First-principles data

crystal	space group	functional	result	lab value
Ag₂WO₄	Fmm2, no. 42	HSE06	computed VBM–CBM gap 2.45 eV	Ag2WO4 (Fd-3m): band gap = 3.21 eV (powder, diffuse reflectance)
La₃Fe₅O₁₂	R3, no. 146	r²SCAN	mean atomic volume 11.7 Å3/atom	-
ScCu3P2	P-3m1	r²SCAN	ρ 5.93 g/cm³; crystal binding energy relative to isolated atoms 4.31 eV per atom; DOS at EF 0.069 per eV per atom	-
Y2ZnSe4	Fd-3m	HSE06+D3	formation energy from the elements -1.76 eV per atom	-